{"compound": "BaSr2Bi2", "space_group": "P-3m1", "method": "PBE", "ρ_calc [g/cm³]": 5.37, "energy above the lowest-energy combination of other phases [meV/atom]": -6, "cohesive energy per atom [eV/atom]": 2.96}
{"compound": "CsAuTe", "space_group": "Pmma", "method": "PBE", "cell volume per atom [A^3/atom]": 45.4, "experiment": "volume = 39.55 Å³/atom (diffraction)"}